Calculated properties

PtCd2 (Fm-3m) / SCAN / V/N: 21.1 Å^3/atom
Ta2NbMoS8 (Pmm2) / r2SCAN+D3(BJ) / V/N: 19.2 Å^3/atom
Ba3Au2Zn2As4 (P-3m1) / SevenNet-l3i5 (machine-learned potential) / V/N: 27.0 Å^3/atom
Au3BiS4 (I-42m) / PBEsol (remark: doubtful: two programs disagree under PBEsol) / V/N: 23.7 Å^3/atom
In5PAs4 (I-4m2) / r2SCAN+D3(BJ) / V/N: 27.5 Å^3/atom
Sr2Cu2HfSe5 (C2/m) / PBEsol / V/N: 22.4 Å^3/atom
SrTaIr2Al (I-4m2) / PBEsol / V/N: 19.7 Å^3/atom
zinc-blende AlP / PET-OMat-S+D3(BJ) (machine-learned potential) / V/N: 20.3 Å^3/atom
HfZr2Se3Te3 (P31m) / rVV10 / V/N: 28.7 Å^3/atom
HgMn3STe3 (C2) / PBEsol / V/N: 27.5 Å^3/atom
Pd3Zn (Pm-3m), +1.5% biaxial strain in the (001) plane / LDA / V/N: 13.9 Å^3/atom
spinel ZnGa2O4 / GFN1-xTB (tight binding) / V/N: 11.7 Å^3/atom
K2ScSbTe3S (Pm) / SevenNet-0+D3(BJ) (machine-learned potential) / V/N: 31.0 Å^3/atom
Fr2PdH6 (Fm-3m), at p = 1 GPa / r2SCAN / V/N: 20.1 Å^3/atom
LaCoNiP2 (I-4m2), +1% biaxial strain in the (001) plane / HSE12 (remark: doubtful: it relaxed to a cell whose proportions differ from the given one's by over 8%) / V/N: 16.1 Å^3/atom
ZrSc2Pt3Pd3In3 (Imm2), +2% biaxial strain in the (100) plane / r2SCAN+D3(BJ) / V/N: 17.7 Å^3/atom
Mg3Zn3S2Te3Se (Cm), -1% uniaxial strain along [010] / GAM / V/N: 27.9 Å^3/atom
LaNiCuGa (R3m) / HSE06 / V/N: 19.1 Å^3/atom
MgP (I4/mmm) / PET-OMat-S+D3(BJ) (machine-learned potential) / V/N: 23.7 Å^3/atom
CsRbK2Au2P2 (Pm) / PET-OMat-S (machine-learned potential) / V/N: 32.3 Å^3/atom
Mg3SSe2 (Immm) / r2SCAN / V/N: 19.4 Å^3/atom
In3Al2P2As3 (R3m), +0.5% equibiaxial strain in (0001) / PBEsol / V/N: 25.1 Å^3/atom
BaN6 (P21/m) / HSEsol+SOC / V/N: 15.7 Å^3/atom
Ca2Ag2Al (Immm) / PBEsol / V/N: 23.3 Å^3/atom
Lu3H3I2ClBr3 (Cm) / rVV10 / V/N: 22.8 Å^3/atom
Ga2AlP2As (P3m1) / PET-MAD-S 1.6 (machine-learned potential) / V/N: 21.1 Å^3/atom
Nb3Ge (Pm-3m) / r2SCAN+rVV10 / V/N: 16.9 Å^3/atom; vs expt.: Nb3Ge (Pm-3n): volume = 17.25 Å³/atom (diffraction)
ScZrW4 (F-43m), -1.5% biaxial strain in the (111) plane / vdW-DF3-opt2 / V/N: 18.0 Å^3/atom
CaCN2 (P63/mmc) / PBEsol / V/N: 14.3 Å^3/atom; vs expt.: CaCN2 (R-3m): volume = 14.54 Å³/atom (diffraction)
BeSe (P42/mnm) / GFN1-xTB (tight binding) / V/N: 17.9 Å^3/atom
HfPtNiZn (Imm2) / SG4 / V/N: 14.8 Å^3/atom
MoRuP (P-62m) / rMS-RPBEl / V/N: 13.5 Å^3/atom